DFT results

Compound; Symmetry; Case; Theory; Remark; Result; experiment
BaPtTeO6; P312; -; PBEsol; -; "stiffness matrix element C13 59.79 GPa; stiffness matrix element C33 117.7 GPa; stiffness matrix element C44 36.12 GPa; Poisson's ratio (Voigt–Reuss–Hill average) 0.327; polycrystalline longitudinal sound velocity 4.788 km/s; vt (polycrystal) 2.427 km/s"; -
Ti2Se3; R-3c; +1% (0001) biaxial strain; HISS; -; average volume per atom 21 Å3/atom; -
orthorhombic perovskite yttrium indate; -; +1.5% [001]/[010] shear strain; SG4; -; calculated band gap 2.7 eV; unstrained YInO3 (P63cm): band gap = 3.8 eV (powder, diffuse reflectance edge)
NaGeP; P3m1; -; LDA (VWN); -; electron band mass 0.24 m₀; -
ScFrO2; P63/mmc; -; HSE06; -; elastic-constant Debye temperature TD 337.4 K; -
Mg2CaAs2; P-3m1; -; PBEsol; -; average volume per atom 23 Å3/atom; volume = 23.26 Å³/atom (diffraction)
MoSrBa2O6; Fm-3m; -; PBEsol; -; electron band mass 0.76 m₀; -
Cu2Au3Zr3; P-62m; -; HSE06; -; average volume per atom 18 Å3/atom; -
ZnNaCs2F6; Fm-3m; P = 4 GPa; vdW-DF-C09; -; lowest zone-centre optic mode frequency (negative when imaginary) 91.80 cm⁻¹; -
PtRh2Hf; P4/mmm; constrained to the HfRh2Ni lattice; TASK; -; "DOS within ~0.2 eV of EF 0.550 states/eV per atom; average band velocity magnitude at EF 5.600 10⁵ m/s"; -
Zn2C; P63/mmc; -; r2SCAN; -; formation energy from the elements 0.9 eV per atom; -
ZnRu2V; P4/mmm; P = 16 GPa; r2SCAN; without LO-TO splitting; maximum zone-center phonon frequency (no LO-TO splitting) 297 cm⁻¹; -
trigonal barium silicide; P-3m1; P = 2 GPa; LDA; -; average volume per atom 23 Å3/atom; BaSi2 (P-3m1) at ambient pressure: volume = 25.20 Å³/atom (diffraction)
beta-gallia; C2/m; -; LDA; -; calculated Eg (direct) 2.589 eV; smallest direct gap = 4.9 eV (β, ARPES)
dihafnium silicide (Hf2Si); I4/mcm; +1.2% (001) biaxial strain; HSEsol; -; calculated band gap 0.0 eV; -
InScYN3; P3m1; -2.25% (10-10) biaxial strain; r2SCAN; -; "lowest zone-centre optic mode frequency (negative when imaginary) 110.0 cm⁻¹; isotropic average of the lattice thermal conductivity tensor at 300 K 12.84 W/mK; κ_lat ⊥ c at 300 K 14.14 W/mK; lattice thermal conductivity κL along c at 300 K 10.25 W/mK; κl,avg (300 K, no isotope scattering) 12.85 W/mK"; -
GaScY2N4; Pmmm; -; vdW-DF3-opt2; without LO-TO splitting; maximum zone-center phonon frequency (no LO-TO splitting) 623 cm⁻¹; -
Al2CuAuO4; P-6m2; P = 4 GPa; r²SCANh; -; calculated band gap 2.2 eV; -
CoCa3C4; C2/m; -0.5% (100) biaxial strain; PBEsol; -; "DOS within ~0.2 eV of EF 0.309 states/eV per atom; strain energy per atom 0.191 meV atom⁻¹; average in-plane normal stress (+ tensile, − compressive) -0.430 GPa"; -
InZr2N; R3m; -; vdW-DF2; -; average volume per atom 19 Å3/atom; -
CsBrF6; R-3m; +2.25% biaxial strain in the (11-20) plane, other dimensions held; HSE06; -; "avg. NN distance rNN 2.053 Å; shortest Cs–neighbor distance in the first coordination shell 3.395 Å; longest Cs bond length in the first coordination shell 3.454 Å"; -
Hg3SeTe2; I-4m2; -; r2SCAN; -; average volume per atom 33 Å3/atom; -
Zn7CdSe2Te6; Pmm2; +0.8% (010) biaxial strain; GLLB-SC; -; calculated Eg (direct) 1.552 eV; -
NbZrSi; Ima2; -; r2SCAN; -; "DOS within ~0.2 eV of EF 0.568 states/eV per atom; ħω_p (directional average) 3.815 eV; (ρλ)_avg over directions 14.46 10⁻¹⁶ Ω m²"; -